DFT results

PET-OMat-S (machine-learned potential) run on orthorhombic Hf2CSi [Pmn21, #31] finished: volume = 16.2 Å³/atom
r²SCAN run on Mg3As2P4 [P-43m] finished: volume = 22.4 Å³/atom
PBEsol run on rocksalt lithium fluoride finished: volume = 8.0 Å³/atom; vs observed: volume = 8.17 Å³/atom (diffraction)
PBEsol run on NaLiAl2O4 [C2221] finished: volume = 11.6 Å³/atom
PBE run on CaF2 [Fm-3m] finished: volume = 14.0 Å³/atom; vs observed: volume = 13.59 Å³/atom (298 K, diffraction)
LDA run on rhombohedral BiSbS3 [R3m, #160] finished: volume = 23.8 Å³/atom
r²SCAN run on H4MnO2BrCl [Cm] (remark: not the ground state) finished: volume = 13.8 Å³/atom
PBEsol run on NaLiNb2O6 [R3] finished: volume = 11.3 Å³/atom
MACE-MPA-0 (machine-learned potential) run on orthorhombic silver indium sulfide finished: volume = 25.5 Å³/atom; vs observed: volume = 24.22 Å³/atom (diffraction)
r²SCAN run on cubic Th (thorium) [Fm-3m, #225] finished: volume = 32.0 Å³/atom; vs observed: volume = 32.86 Å³/atom (diffraction)
rev-vdW-DF2 run on orthorhombic germanium monosulfide finished: volume = 20.8 Å³/atom; vs observed: volume = 20.48 Å³/atom (diffraction)
PBE+D4 run on tetragonal K5Sr2Sb3 [I4/mmm, #139] finished: volume = 42.0 Å³/atom
PBE+D3(BJ) run on trigonal Pt6SeS5Te6 [P31m, #157] finished: volume = 20.4 Å³/atom
MACE-MPA-0 (machine-learned potential) run on tetragonal HgCdTe2 [I-42d, #122] finished: volume = 36.9 Å³/atom
PBE run on cubic SiGe7 [P-43m, #215] finished: volume = 23.4 Å³/atom
PET-MAD-S 1.6 (machine-learned potential) run on ZrTiO4 [C2/m] finished: volume = 13.4 Å³/atom
LDA run on monoclinic ZrTiSe4 [P2/m, #10] finished: volume = 21.9 Å³/atom; vs observed: volume = 23.13 Å³/atom (diffraction)
PBEsol run on wurtzite ZnTe [P63mc] finished: volume = 28.0 Å³/atom; vs observed: volume = 27.59 Å³/atom (diffraction)
PET-OMat-S (machine-learned potential) run on rhombohedral Pb4GeSeTe4 [R3m, #160] finished: volume = 33.2 Å³/atom
PBE run on trigonal Pb2SnSSe2 [P3m1, #156] finished: volume = 28.3 Å³/atom
MEAM (force field) run on tetragonal Fe2CoNi [I4/mmm, #139] (remark: doubtful: it relaxed to a cell whose proportions differ from the given one's by over 8%) finished: volume = 11.5 Å³/atom
PBEsol run on tetragonal YSc2N3 [I4/mmm, #139] finished: volume = 12.3 Å³/atom
PET-MAD-S 1.6 (machine-learned potential) run on K2NaAu3Sb2 [R-3m] finished: volume = 29.4 Å³/atom
PBE run on YInO3 [C2/m] finished: volume = 14.5 Å³/atom; vs observed: YInO3 (P63cm): volume = 13.86 Å³/atom (diffraction)